Hg2SSe (P3m1), mercury-site antimony (Sb_Hg) (next to 1 S and 3 Se), 1/16 substitution / r2SCAN / substitution energy 1.27 eV
Mg2CdHg2S2Te3 (Cm) / LDA / volume 28.6 Å³ per atom
cubic InN(110) surface, 8.9 Å thin film / PBE / computed smallest direct gap 0.488 eV [experimental value: bulk InN (zincblende, F-43m): band gap = 0.61 eV (direct)]
In5P4As (Cm), neutral antisite arsenic on the indium sublattice (As_In) (site 2 of 5), supercell size: 30 atoms, reference: pure elements / SevenNet-l3i5 (machine-learned potential) / defect formation energy 1.36 eV
L12 LaPb3 (Pm-3m) / MACE-MPA-0 (machine-learned potential) / volume 30.5 Å³ per atom [experimental value: volume = 30.16 Å³/atom (diffraction)]
KLaHf2O6(100) surface (Imm2), 5.9 Å thin film / r2SCAN / ionization potential 5.52 eV
Ni2PI(100) surface (Pmn21), 3.5 Å thin film / r²SCAN+rVV10 (remark: doubtful: it includes the strain energy of another functional's geometry) / surface energy 0.40 J/m²
Fe2Co3 (I4/mmm) / PBE / density of states within about 0.4 eV of the Fermi level 0.784 states/eV per atom / spin polarisation near the Fermi level -59.49 % / largest spin moment on one atom 2.713 μB
SnGeSeTe (Pmc21), ultrathin sheet, 3-layer slab / LDA / computed smallest direct gap 0.761 eV
La2B4O8BrCl (P1) / PBE (remark: doubtful) / hole mass (harmonic mean over directions) 2.157 m_e
TiTaNb2N4 (P3m1), tantalum-site bismuth (Bi_Ta), 1/4 substitution / PBEsol / substitution energy 7.16 eV
PdPt2Ni12 (C2/m) / r2SCAN (remark: doubtful: it includes the strain energy of another functional's geometry) / energy of mixing from PdNi4 and PtNi4 in the R-3m structure -2.689 meV/atom
Sn2SSeTe2 (P3m1), neutral vacancy on the tellurium sublattice (V_Te) (site 2 of 2), supercell size: 24 atoms, reference: pure elements / PBE+D3(BJ) / defect formation energy 0.58 eV
Li4Cl3Br (R-3m) / HSE03 / computed band gap 6.09 eV
Sb2Se2Te, neutral vacancy on the selenium sublattice (V_Se) (3-fold site) in a sheet, in-plane strain εxx = εyy = +1.5%, 35 atoms per cell / revPBE (remark: doubtful) / electron affinity 4.02 eV
ScInNb2O8 (P2), neutral F interstitial, 24-atom cell, from the pure elements / PBE (remark: doubtful: it includes the strain energy of another functional's geometry) / defect formation energy 0.84 eV